{"formula": "NiCu2", "sg": "Immm", "case": "(010) surface, 7.2 Å film", "xc": "DFT (PBEsol)", "remark": "doubtful", "density of states within about 0.2 eV of the Fermi level [states/eV per atom]": 0.801}
{"formula": "BiNbTe4", "sg": "Imma", "case": "(110) surface, 8.5 Å film", "xc": "AM05", "work function [eV]": 4.9}
{"formula": "SnSi2", "sg": "P3m1", "case": "cobalt substitutional on silicon (site 6 of 8), 1 out of 32", "xc": "r2SCAN+rVV10", "theoretical gap between filled and empty levels [eV]": 0.000}
{"formula": "In2TeSe", "sg": "Cm", "xc": "PBEsol+D3", "remark": "doubtful: the gap is so narrow that the bands may be crossed or inverted", "theoretical band gap [eV]": 0.1}
{"formula": "vacancy-ordered double perovskite Rb2SnCl6", "case": "aluminum substitutional on tin, 1 out of 4", "xc": "DFT (PBEsol)", "remark": "doubtful", "net spin moment of the cell [μB]": 0.500, "largest spin moment on one atom [μB]": 0.049}
{"formula": "CdAs", "case": "(010) film, about 8 Å thick, with Bi for the outermost As", "xc": "HSE06 hybrid DFT", "electron affinity [eV]": 3.6}
{"formula": "GeSiC", "sg": "P3m1", "case": "neutral silicon-site vacancy (3-fold site), 24-site supercell", "xc": "DFT (PBEsol)", "mean outward shift of the defect site's first shell of neighbours [Å]": 0.021, "largest shift of a host atom [Å]": 1.926}
{"formula": "Mg4SnGeSi2O12", "sg": "P1", "xc": "DFT (PBEsol)", "density [g/cm³]": 3.740, "mean distance to the nearest neighbour [Å]": 1.774, "lattice constant a [Å]": 5.459, "lattice constant b [Å]": 6.856, "lattice constant c [Å]": 6.951, "mean distance from Ge to its 4 nearest neighbours [Å]": 1.756}
{"formula": "SrPtGe3", "sg": "I4mm", "xc": "DFT (PBEsol)", "density of states within about 0.4 eV of the Fermi level [states/eV per atom]": 0.317}
{"formula": "SrAl2Si2", "sg": "P-3m1", "case": "(10-11) surface plane, thickness t = 9.8 Å", "xc": "DFT (PBE)", "mean distance to the nearest neighbour [Å]": 2.607, "distance between the film's outermost nuclei [Å]": 9.213, "shortest distance between two atoms [Å]": 2.396}
{"formula": "Ag6AlBi", "sg": "Pmm2", "case": "silicon substitutional on aluminum, 1 out of 4", "xc": "DFT (PBE)", "substitution energy [eV]": 0.9}
{"formula": "In2GaAl2P5", "sg": "Cm", "case": "silicon substitutional on phosphorus (site 3 of 5), 1 out of 15", "xc": "DFT-LDA", "remark": "doubtful: it includes the strain energy of another functional's geometry", "substitution energy [eV]": 1.7}
{"formula": "Sb6SeTe8", "sg": "Cm", "xc": "PET-OMAD-S+D3(BJ) (machine-learned potential)", "bulk modulus [GPa]": 49}
{"formula": "VNbO4", "sg": "P-421m", "case": "(100) surface plane, thickness t = 7.1 Å", "xc": "DFT (PBE)", "net magnetic moment [μB per atom]": 0.3}
{"formula": "hexagonal Gd2O3", "case": "(0001) surface plane, thickness t = 17.9 Å", "xc": "WC", "remark": "doubtful: it includes the strain energy of another functional's geometry", "surface energy [J/m²]": 0.9}
{"formula": "rock-salt TiN", "case": "oxygen substitutional on nitrogen, 1 out of 16", "xc": "DFT (PBEsol)", "remark": "doubtful: it includes the strain energy of another functional's geometry", "substitution energy [eV]": -1.6}
{"formula": "LaScTa2O8", "sg": "P1", "case": "N substituting for O (site 3 of 8), 1 in 16", "xc": "DFT (PBE)", "net spin moment of the cell [μB]": 1, "largest spin moment on one atom [μB]": 0.801}
{"formula": "K4BePAs", "sg": "R3m", "xc": "DFT (PBE)", "mean electron effective mass [electron masses]": 0.28}
{"formula": "SrCu2Sb2", "sg": "Cmme", "case": "silicon substitutional on antimony (5-fold site), 1 out of 12", "xc": "SevenNet-l3i5 (machine-learned potential)", "substitution energy [eV]": 0.2}
{"formula": "clinopyroxene MgGeO3", "xc": "DFT (PBEsol)", "lattice constant a [Å]": 9.604, "lattice constant b [Å]": 8.935, "lattice constant c [Å]": 5.172, "density [g/cm³]": 4.415, "mean distance to the nearest neighbour [Å]": 1.805, "β of the conventional cell [°]": 100.7, "experiment": "a = 9.604, b = 8.937, c = 5.16 Å (298 K, X-ray powder diffraction, on the paper's own axes); MgGeO3 (ilmenite, R-3): density = 4.97 g/cm³"}
{"formula": "InS", "case": "sheet", "xc": "DFT (PBE)", "electron affinity [eV]": 3.8}
{"formula": "rock-salt PbSe", "sg": "Fm-3m", "case": "(110) surface plane, thickness t = 4.4 Å", "xc": "revTPSS", "electron affinity [eV]": 3.1, "experiment": "PbSe (Fm-3m): electron affinity = 4.2 eV"}
{"formula": "Mg4GaBi", "sg": "R-3m", "case": "(11-20) surface plane, thickness t = 9.3 Å", "xc": "DFT (PBEsol)", "surface energy [J/m²]": 0.6}
{"formula": "Ru2Ni", "sg": "P-3m1", "case": "(11-20) surface plane, thickness t = 6.6 Å", "xc": "AM05", "surface energy [J/m²]": 3.1}